MACE-MPA-0 (machine-learned potential) gives GaP (R-3m) (+0.75% biaxial strain in the (0001) plane) a volume of 20.9 Å³/atom. As measured, unstrained GaP (F-43m) has a volume of 20.24 Å³/atom (diffraction). PBE+U predicts that FeInK2F6 (Fm-3m) has a volume of 18.4 Å³/atom. SevenNet-l3i5 (machine-learned potential) predicts that ScLuN2 (P4/mmm) has a volume of 12.5 Å³/atom. r²SCAN predicts that Hf6C5N (P-3m1) (remark: doubtful) has a volume of 12.3 Å³/atom. GGA-PBE gives SnHfSi2O8 (I-4m2) (+3% biaxial strain in the (110) plane) a volume of 11.4 Å³/atom. r²SCAN+rVV10 gives CuAu-ordered GaP0.5As0.5 (P-4m2) (+0.5% biaxial strain in the (001) plane) a volume of 21.4 Å³/atom. r²SCAN gives Te (Pm-3m) a volume of 32.2 Å³/atom. As measured, Te (P3121) has a volume of 33.94 Å³/atom (diffraction). r²SCAN predicts that Sn3PbSeS3 (Imma) has a volume of 25.8 Å³/atom.